Ta2CSi [R-3m] | revTPSS (remark: doubtful: it includes the strain energy of another functional's geometry) | formation energy per atom: -0.47 eV atom⁻¹
ZnSrO2 [P3m1], at 0.5 GPa | PBE | volume: 17.0 Å^3/atom [experimental value: ZnSrO2 (Pnma) at ambient pressure: volume = 13.90 Å³/atom (diffraction)]
AlTi6SiC4 [P-6m2] | r2SCAN | DOS within ~0.4 eV of E_F: 0.289 states/eV per atom
MgY2O4 [I4/mmm], at 4 GPa | HSE06@PBE | theoretical minimum direct band gap: 4.959 eV
Al2NiTa [I-4m2] | PBE | DOS within ~0.2 eV of E_F: 0.783 states/eV per atom | ⟨v_F⟩: 3.230 10⁵ m/s
wurtzite AlSb [P63mc], started as Cmc21 | PBEsol | formation energy per atom: -0.11 eV atom⁻¹ [experimental value: AlSb (F-43m): formation enthalpy = -50.4 kJ/mol (298 K, tabulated standard enthalpy)]
CuGaRbP2 [P-4m2] | PBE (remark: doubtful) | DOS within ~0.2 eV of E_F: 0.219 states/eV per atom
SnOS [P213] | PET-MAD-S 1.6 (machine-learned potential) | volume: 15.7 Å^3/atom
Au2Eu2Ba [R-3] | PBE+U | volume: 34.4 Å^3/atom
MoWZr2S8 [Pm] | LDA (remark: doubtful: it includes the strain energy of another functional's geometry) | formation energy per atom: -1.29 eV atom⁻¹
MoW3O12 [I4mm] | LAK (remark: doubtful) | hole effective mass (harmonic mean over directions): 1.621 m0
TiHfAl4O10 [Amm2] | HSE03 | theoretical minimum direct band gap: 4.659 eV
CoFe7 [P2/m], -0.8% biaxial strain in the (100) plane | PBE | longest center-to-vertex distance in the Co coordination polyhedron: 2.477 Å | out-of-plane strain ε_⊥ for the (100) orientation: 0.655 %
ZrSn4S8Se2 [P3m1], +1% biaxial strain in the (0001) plane | PET-OMat-S+D3(BJ) (machine-learned potential) | volume: 23.3 Å^3/atom
AgNa2TlO2 [I4mm] | PBEsol (remark: doubtful) | one-third of the trace of the high-frequency dielectric tensor: 7.219 | zero-frequency electronic refractive index (directional average): 2.687
InSb [Pmmn], -2.25% uniaxial strain along [100] | PBEsol | DOS within ~0.2 eV of E_F: 0.416 states/eV per atom
MoW [Cmmm] | PBE (remark: without LO-TO splitting) | top zone-centre optical mode: 244 cm^-1
Hg2Cd2S3Se [P3m1] | PET-OMat-S (machine-learned potential) | bulk modulus B_0: 49 GPa
CuCo2Ni3 [C2/m] | MACE-MPA-0 (machine-learned potential) (remark: without LO-TO splitting) | top zone-centre optical mode: 254 cm^-1
TiSiC2 [R3m], +2% uniaxial strain along [0001], other dimensions held | PBE | lowest optical-branch frequency at the BZ center (negative for an imaginary mode): 169.4 cm^-1
Pb2Si6C5Ge3 [P3m1] | LDA | DOS within ~0.4 eV of E_F: 0.260 states/eV per atom
Au2As2S3TeSe2 [Cm] | r2SCAN (remark: doubtful: it includes the strain energy of another functional's geometry) | formation energy per atom: 0.05 eV atom⁻¹
InAg2Au2 [P3m1] | r2SCAN | DOS within ~0.2 eV of E_F: 0.279 states/eV per atom
SnTiS3Se [P3m1], +0.8% biaxial strain in the (0001) plane | HSE06 (remark: doubtful: the step to a band edge, which was taken from another method's bands, may not hold here) | theoretical band-gap energy: 0.64 eV
WSiC2 [P63mc] | SevenNet-0 (machine-learned potential) | formation energy per atom: 0.17 eV atom⁻¹
BiSbSeTe2 [R3m] | PBE+D3(BJ) | a-axis lattice constant: 4.243 Å | c-axis length: 29.51 Å | volumetric mass density: 7.197 g/cm3 | average nearest-neighbour interatomic distance: 3.018 Å | minimum distance from Bi to its nearest neighbors: 3.045 Å | longest center-to-vertex distance in the Bi coordination polyhedron: 3.070 Å
SnTi2SrO6 [Fm-3m] | SevenNet-0 (machine-learned potential) | G_VRH: 88.82 GPa | E_VRH: 226.4 GPa | elastic stiffness c11: 286.6 GPa | elastic stiffness c12: 108.1 GPa | elastic stiffness c44: 88.54 GPa
AlYO3 [I4/mcm] | AM05 (remark: doubtful) | hole effective mass (harmonic mean over directions): 0.981 m0
RuWCN [P63mc] | r2SCAN | volumetric mass density: 12.25 g/cm3 | average nearest-neighbour interatomic distance: 2.055 Å | a-axis lattice constant: 2.889 Å | c-axis length: 11.67 Å | mean W-site bond distance (CN = 6): 2.170 Å
Co4Sm3Si16 [I4/mmm] | PBE | volume: 16.2 Å^3/atom
Pd3Ta [Pm-3m] | PBEsol (remark: without LO-TO splitting) | top zone-centre optical mode: 205 cm^-1
PbGeSi14 [P-42m] | PET-OMAD-S (machine-learned potential) | G_VRH: 42.70 GPa | E_VRH: 108.8 GPa | elastic stiffness c11: 120.9 GPa | elastic stiffness c12: 60.18 GPa | elastic stiffness c13: 59.32 GPa | elastic stiffness c33: 122.1 GPa